crystal & space group & method & result & expt. \\
\hline
NaIn2Bi & P4/mmm & DFT (r2SCAN) & volume 27.0 Å³ per atom & - \\
Ni2V9Si & P-3c1 & DFT (r2SCAN) & net magnetization 0.00 Bohr magnetons per atom & - \\
paramelaconite (Cu4O3) & - & r2SCAN+rVV10 & maximum local magnetic moment 0.58 μ_B; volume magnetization μ0M 0.00 T; energy by which FM order is favored over the best competing order -30.7 meV per magnetic atom & ordered moment = 0.46 μB (for Cu, on Cu²⁺, the only magnetic site, by neutron diffraction, on a natural single crystal) \\
VSnGa2O4 & P1 & r2SCAN+U+rVV10 & volume 12.7 Å³ per atom & - \\
Mn2BaP2 & I4/mmm & DFT (r2SCAN) & modulus of rigidity 36 GPa; Young's modulus 89 GPa & - \\
Sn5Si & P1 & DFT (r2SCAN) & net magnetization 0.00 Bohr magnetons per atom & - \\
Al3SbO6 & P-3 & r2SCAN+rVV10 & calculated band gap 3.12 eV & - \\
Pt3NiCo4 & I4/mmm & DFT (r2SCAN) & density ρ 14.29 g/cm3; decomposition energy (negative if stable) 33 meV atom⁻¹; cohesive energy Ec 5.17 eV/atom; electronic density of states at the Fermi level N(EF) 0.71 per eV per atom & - \\
Zn4MnO5 & R3m & LDA+U, by the generalised Bloch theorem & spin-spiral period from the generalized Bloch theorem 10 Å & - \\
CoV2H6 & Immm & DFT (r2SCAN) & net magnetization 0.00 Bohr magnetons per atom & - \\
Fe4GeO8 & P-6m2 & r2SCAN+U & maximum local magnetic moment 3.67 μ_B; volume magnetization μ0M 0.00 T; energy by which FM order is favored over the best competing order -226 meV per magnetic atom & - \\
GaMg6LiO8 & P4/mmm & G0W0 from r2SCAN, before the exciton & calculated G0W0 band gap without excitonic effects 5.81 eV & - \\
Al3NiTi2 & P63/mmc & DFT (r2SCAN) & density ρ 4.40 g/cm3; cohesive energy Ec 4.68 eV/atom; electronic density of states at the Fermi level N(EF) 0.55 per eV per atom & - \\
La2SbTe2 & Ibam & r2SCAN+rVV10 & volume 35.6 Å³ per atom & - \\
SnTa & Pmm2 & DFT (r2SCAN) & net magnetization 0.00 Bohr magnetons per atom & - \\
TaW2Ge & P4/mmm & DFT (r2SCAN) & volume 16.0 Å³ per atom & - \\